First-principles data

Formula & Space group & System & expt. & Method & Remark & Result \\
\hline
BaMnO$_3$ & R3m & biaxial ε$_∥$ = +3%, (0001) plane & unstrained BaMnO3 (hexagonal, P63/mmc): ordered moment 3 μB (for Mn, 1.8 K) & DFT (r2SCAN) & - & largest atomic spin magnetic moment 2.775 μB; strain energy 17.84 meV per atom; average in-plane normal stress (+ tensile, − compressive) 7.329 GPa \\
cubic perovskite F$_3$KNi & - & biaxially strained by +1.5% in the (001) plane, cell otherwise fixed & unstrained F3KNi (perovskite, Pm-3m): ordered moment 2.2 μB (for Ni) & DFT (r2SCAN) & not the ground state & largest atomic spin magnetic moment 1.802 μB; strain energy 3.019 meV per atom; average in-plane normal stress (+ tensile, − compressive) 3.006 GPa \\
BaNi$_2$O$_8$V$_2$ & R$\bar{3}$ & - & ordered moment 1.55 μB (for Ni, at 8 K, by neutron diffraction, on a powder) & PBE+U & - & largest atomic spin magnetic moment 1.770 μB \\
F$_{10}$SrV$_2$ & C2 & - & - & DFT (r2SCAN) & - & largest atomic spin magnetic moment 0.960 μB \\
NbNiV & Amm2 & - & - & DFT-PBE & - & largest atomic spin magnetic moment 0.000 μB \\
NiO$_4$W & P2/c & under uniaxial strain of +1.5% in the [001] direction & unstrained NiO4W (P2/c): ordered moment 2.25 μB (single crystal, for Ni, single-crystal neutron diffraction) & PBEsol+U & - & largest atomic spin magnetic moment 1.791 μB \\
Ba$_5$Cr$_4$MoO$_{15}$ & Amm2 & - & - & PBE+U & - & largest atomic spin magnetic moment 2.790 μB \\
Ca2CoGaO5 & Ima2 & - & - & DFT (r2SCAN) & - & largest atomic spin magnetic moment 2.880 μB \\
CrFeCl3Br3 & R3 & - & - & rev-vdW-DF2 & - & largest atomic spin magnetic moment 3.703 μB \\
ScInCrO5 & Cmc21 & - & - & DFT (r2SCAN) & - & largest atomic spin magnetic moment 2.120 μB \\
Rb2VGe3O9 & P63/m & - & - & DFT (r2SCAN) & - & largest atomic spin magnetic moment 0.980 μB \\
CoCr$_3$Li$_4$O$_8$ & P2 & - & - & PBE+U & - & largest atomic spin magnetic moment 2.920 μB \\
IrMo$_3$O$_8$ & R$\bar{3}$ & biaxially strained by -2.4% in the (0001) plane, cell otherwise fixed & - & hybrid DFT (HSE06) & - & largest atomic spin magnetic moment 1.056 μB \\
O$_6$RuSnSr$_2$ & I4/m & - & - & hybrid DFT (HSE06) & - & largest atomic spin magnetic moment 1.573 μB \\
BaLa2FeO5 & P4/mbm & - & - & DFT (r2SCAN) & - & largest atomic spin magnetic moment 3.570 μB \\
ClOV & Pmmn & biaxial ε$_∥$ = +0.75%, (001) plane & ClOV (Pmmn): ordered moment 1.3 μB (for V, roughly, at 2 K, by neutron diffraction, on a powder) & r2SCAN+rVV10 & - & largest atomic spin magnetic moment 1.528 μB; strain energy 1.125 meV per atom; average in-plane normal stress (+ tensile, − compressive) 1.461 GPa \\
Se$_2$Te$_2$VZr & - & freestanding sheet & - & DFT-PBE & doubtful & largest atomic spin magnetic moment 1.189 μB \\
MgNiFe4O8 & R3m & -2.4% biaxial strain in the (0001) plane & - & hybrid DFT (HSE06) & not the ground state & largest atomic spin magnetic moment 4.224 μB \\
CdCl2-type Cl$_2$Ni & R$\bar{3}$m & - & ordered moment 2.11 μB (for Ni) & DFT (r2SCAN) & - & largest atomic spin magnetic moment 1.562 μB \\
CaLi$_2$Mn$_3$O$_8$ & R$\bar{3}$m & - & - & DFT-PBE & - & largest atomic spin magnetic moment 2.474 μB \\
CaCu$_3$O$_{12}$Ti$_4$ & Im$\bar{3}$ & biaxial ε$_∥$ = +1.5%, (001) plane & unstrained CaCu3O12Ti4 (perovskite-like, Im-3): ordered moment 1 μB (powder, for Cu, neutron diffraction) & DFT-PBE & - & largest atomic spin magnetic moment 0.558 μB; strain energy 5.473 meV per atom; average in-plane normal stress (+ tensile, − compressive) 5.829 GPa \\
MnV3O6F2 & Amm2 & - & - & DFT (r2SCAN) & - & largest atomic spin magnetic moment 3.950 μB \\
FeGa$_4$O$_8$Zn & F$\bar{4}$3m & at a pressure of 9 GPa & - & DFT-PBEsol & - & largest atomic spin magnetic moment 3.134 μB \\
As$_2$CaMn$_2$ & P$\bar{3}$m1 & - & - & DFT-PBE & - & largest atomic spin magnetic moment 3.626 μB \\
Co$_6$MnPt & P4/mmm & shear strain of +1.12% between the [001] and [100] directions & - & DFT-PBEsol & not the ground state & largest atomic spin magnetic moment 2.363 μB; shear stress σ$_s$ 1.603 GPa \\
FeMnP$_2$Se$_6$ & - & freestanding sheet & - & DFT (r2SCAN) & - & largest atomic spin magnetic moment 4.409 μB \\
thortveitite-type Mn$_2$O$_7$V$_2$ & - & biaxial ε$_∥$ = +2%, (100) plane & unstrained Mn2O7V2 (alpha, triclinic, P-1): ordered moment 5.19 μB (single crystal, for Mn, 4 K, single-crystal neutron diffraction refinement) & DFT-PBE & - & largest atomic spin magnetic moment 4.249 μB; strain energy 4.770 meV per atom; average in-plane normal stress (+ tensile, − compressive) 3.211 GPa \\
C$_6$Eu$_3$FeMn & P6$_3$/m & - & - & PBE+U & - & largest atomic spin magnetic moment 6.700 μB \\
Eu4Au9Cd13 & P-6m2 & - & - & PBE+U & - & largest atomic spin magnetic moment 6.750 μB \\
CoO$_2$Zn & Cm & biaxial ε$_∥$ = -2.25%, (001) plane & - & DFT (r2SCAN) & - & largest atomic spin magnetic moment 2.490 μB \\
AsEuISr & R3m & - & - & WC & - & largest atomic spin magnetic moment 6.790 μB \\
AgCrS$_2$ & R3m & ferromagnetically ordered & AgCrS2 (R3m): ordered moment 2.66 μB (for Cr, 1.5 K, neutron powder diffraction) & AM05 & - & largest atomic spin magnetic moment 2.618 μB \\